ilmenite-type TiSnO3: theory against experiment

Bulk modulus. Calculations give 44 GPa with r2SCAN+U+rVV10, 44 GPa with r2SCAN+rVV10, 53 GPa with HSE06+D3, 32 GPa with r2SCAN and 37.54 GPa with PBEsol. In the lab it is 23 GPa (synchrotron powder diffraction in a diamond anvil cell to 19 GPa).

Lattice constant a. Calculations give 5.075 Å with r2SCAN, 5.076 Å with PBEsol and 5.061 Å with r2SCAN+rVV10. Experiment gives 5.075 Å (powder X-ray diffraction).

Highest zone-center phonon (calculated without LO-TO splitting). Calculations give 721 cm⁻¹ with r2SCANh, 708 cm⁻¹ with r2SCAN+rVV10, 704.9 cm⁻¹ with r2SCAN and 683.5 cm⁻¹ with PBEsol. In the lab it is 706 cm⁻¹ (powder, 300 K, Raman).

Band gap. Calculations give 0.98 eV with LDA, 2.51 eV with GW (G₀W₀@r2SCAN), 1.08 eV with PBEsol, 2.53 eV with GW (G₀W₀@PBEsol), 2.44 eV with DD-r2SCANH, 1.50 eV with r2SCAN, 2.84 eV with G0W0 with spin-orbit coupling, 1.92 eV with HSE06, 2.33 eV with DD-r2SCANH with spin-orbit coupling, 1.28 eV with TPSS, 1.33 eV with rVV10+U, 1.70 eV with TASK, 1.41 eV with optPBE-vdW and 1.15 eV with PBE. In the lab it is 1.82 eV (powder, diffuse reflectance).